DFT results

formula; symmetry; case; theory; remark; result; expt.
InGa2AlAs4; No. 8; -0.75% uniaxial strain along [001]; GGA-PBE; -; electron band mass 0.05 m_0; -
Fe2Pt3Ni3; P4mm; -1% biaxial strain in the (001) plane; GGA-PBEsol; -; ε_⊥ (normal to the (001) plane) 1.317 %; -
ZnGeO3; No. 72; on the lattice of ZnSiO3; PBE0@PBE; -; calculated lowest direct bandgap 5.058 eV; -
PbSi4Ge5; I-4m2; -; SevenNet-0 (machine-learned potential); -; wavenumber of the lowest-lying optical phonon at the Brillouin zone centre (negative if imaginary) 27.20 cm-1; -
tetragonal HfO2; -; -; GGA-PBE; -; wavenumber of the lowest-lying optical phonon at the Brillouin zone centre (negative if imaginary) 54.36 cm-1; -
rutile MoO2; P42/mnm; -; GGA-PBEsol; -; atomic volume 11.2 Å3/atom; volume = 11.02 Å³/atom (diffraction)
Ca2BiTaO6; No. 87; at 8 GPa; MACE-MPA-0 (machine-learned potential); -; atomic volume 13.7 Å3/atom; -
Ga2AlSbAs2; Imm2; -; MACE-MPA-0+D3(BJ) (machine-learned potential); -; formation energy from the elements -0.24 eV atom⁻¹; -
Ga2Al3P5; No. 119; -; GGA-PBE; -; static dielectric constant ε_0 11.4; -
diamond (C); -; -2% uniaxial strain along [001]; GGA-PBE; -; "D_calc 3.560 g/cm^3; mean nearest-neighbour (NN) spacing 1.538 Å; minimum first-shell distance around C 1.538 Å; maximum first-shell C–neighbour separation r_max 1.538 Å; average transverse strain 0.235 %"; unstrained C (diamond, Fd-3m): density = 3.52 g/cm³ (CVD)
CaMg4Sc; No. 216; -; GGA-PBEsol; -; atomic volume 25.1 Å3/atom; -
NaLiBi2O6; No. 146; -; GGA-PBE; without LO-TO splitting; highest phonon wavenumber at q = 0 (without LO–TO splitting) 582 cm-1; -